DFT results

Crystal & Space group & Case & Functional & Remark & Result & expt. \\
\hline
MnP-type palladium monosilicide & Pnma, #62 & (100) facet, 11.1 Å thick & DFT (r2SCAN) & - & work function 4.93 eV & - \\
YNbO4 & P2/c & - & MACE-MPA-0+D3(BJ) (machine-learned potential) & without LO-TO splitting & highest zone-center phonon frequency 765 cm-1 & YNbO4 (M fergusonite (monoclinic), C2/c): highest zone-centre phonon = 815 cm⁻¹ (powder, Raman-active modes only, Raman spectroscopy) \\
Sr$_{3}$ZrHfTiO$_{9}$ & Amm2, #38 & - & RPBE & - & mean electron effective mass 0.79 m_e & - \\
Na$_{2}$FeCoF$_{6}$ & C2/m, #12 & neutral Na vacancy defect ($\mathrm{v_{Na}}$), 30-atom cell, chemical potentials of the pure elements & AM05 & doubtful: it includes the strain energy of another functional's geometry & formation energy 2.09 eV & - \\
Mg4ZnS5 & C2/m & neutral S vacancy (next to 5 Mg and 1 Zn), 30-atom cell, from the pure elements & PET-OMat-S (machine-learned potential) & - & formation energy 3.12 eV & - \\
Zn$_{2}$SSe & R3m, #160 & - & r2SCAN+rVV10 & - & calculated smallest direct gap 2.064 eV & - \\
Zr3CN & R3c & neutral C vacancy, 30-atom cell, from the pure elements & DFT (PBE) & - & formation energy 1.61 eV & - \\
MgZnO$_{2}$ & P3m1, #156 & - & HSE06@PBE & - & calculated band gap 3.42 eV & Mg0.5Zn0.5O (alloy): band gap = 4.5 eV (film, metastable solid solution) \\
Fe$_{2}$Co$_{3}$Al & P4/mmm, #123 & - & PET-OMat-S (machine-learned potential) & - & lowest optical phonon at the zone centre (negative if imaginary) 144.2 cm⁻¹ & - \\
chalcopyrite copper indium sulfide & I$\bar{4}$2d, #122 & (110) facet, 9.9 Å thick & DFT (PBE) & - & surface energy 0.39 J/m2 & - \\
M-yttrium tantalate & C2/c, #15 & Mg on the Y site ($\mathrm{Mg_{Y}}$), 1 out of 4 & hybrid DFT (HSE06) & - & calculated widest gap near the Fermi level 5.033 eV; calculated gap between filled and empty levels 0.245 eV; net spin moment of the cell 1 μB; largest spin moment on one atom 0.280 μB & undoped YTaO4 (C2/c): optical gap = 5.0 eV (single crystal, absorption edge from Tauc plots of polarized transmittance) \\
LiMg2Pt & Fm-3m & (110) surface, 11.3 Å film & DFT (r2SCAN) & - & work function 3.85 eV & - \\
BiSbTe$_{3}$ & P2$_{1}$/m, #11 & 2D form, 1L nanosheet & HSE06@PBE & - & electron affinity 4.03 eV & - \\
K2PtC2 & - & (11-20) film, about 10 Å thick (on the ordered crystal's own axes), with Rb for the outermost K & HSE06@PBE & - & calculated band gap 1.58 eV & - \\
InGa3C3 & P-6m2 & (11-20) surface, 8.6 Å film & DFT (PBEsol) & - & mean distance to the nearest neighbour 2.004 Å; distance between the film's outermost nuclei 7.303 Å; shortest distance between two atoms 1.908 Å & - \\
germanium & Ia$\bar{3}$, #206 & (110) facet, H-terminated 10.0 Å slab & DFT (PBE) & - & distance between the film's outermost nuclei other than H 9.588 Å; shortest distance between two atoms other than H 2.435 Å & - \\
La$_{4}$BiSb & I4mm, #107 & - & DFT (PBE) & - & density of states within about 0.4 eV of the Fermi level 1.229 states/eV per atom & - \\
YSc4N5 & R-3m & C substituting for N (site 1 of 3), 1 in 15 & SevenNet-l3i5 (machine-learned potential) & - & substitution energy 3.23 eV & - \\
CsKF$_{2}$ & P4/mmm, #123 & (110) facet, 8.6 Å thick & DFT (PBEsol) & - & electron affinity 0.80 eV & - \\
Mg$_{2}$Zn$_{2}$Te$_{3}$Se & R3m, #160 & - & PW91 & - & hole mass (harmonic mean over directions) 0.299 m_e & - \\
RuCuAl4 & I422 & (100) surface, 6.0 Å film & DFT (PBE) & - & mean distance to the nearest neighbour 2.511 Å; distance between the film's outermost nuclei 4.738 Å; shortest distance between two atoms 2.493 Å & - \\
Ta$_{6}$Mo & C2/m, #12 & (001) facet, 7.2 Å thick & DFT (PBE) & - & density of states within about 0.2 eV of the Fermi level 1.044 states/eV per atom & - \\
Be2BiI & P3m1 & - & DFT (PBEsol) & - & formation energy 0.23 eV/atom & - \\
wurtzite boron nitride & - & - & DFT (LDA) & - & lattice constant a 2.527 Å; lattice constant c 4.181 Å & a = 2.55, c = 4.215 Å (wurtzite (B4), X-ray powder diffraction) \\